Computed values

| formula | space group | case | functional | remark | highest phonon wavenumber at q = 0 (without LO–TO splitting) [cm^-1] | expt. |
|---|---|---|---|---|---|---|
| 4H-Ge | - | -3% biaxial strain parallel to (10-10) | PET-MAD-S 1.6 (machine-learned potential) | without LO-TO splitting | 308 | unstrained Ge (Fd-3m): highest zone-centre phonon = 301 cm⁻¹ (Raman spectroscopy) |
| L10 PtZn | P4/mmm | - | PET-OMat-S (machine-learned potential) | without LO-TO splitting | 189 | - |
| Hg<sub>2</sub>Ti<sub>3</sub>Zr<sub>3</sub> | R32, #155 | - | DFT (LDA) | without LO-TO splitting | 293 | - |
| cuprite Cu<sub>2</sub>O | - | [110] axis strained by +4.5%, remaining dimensions unchanged | rigid-ion Morse (force field) | without LO-TO splitting | 621 | unstrained Cu2O (cuprite, Pn-3m): highest zone-centre phonon = 605 cm⁻¹ (single crystal, infrared reflectance with Kramers-Kronig transformation) |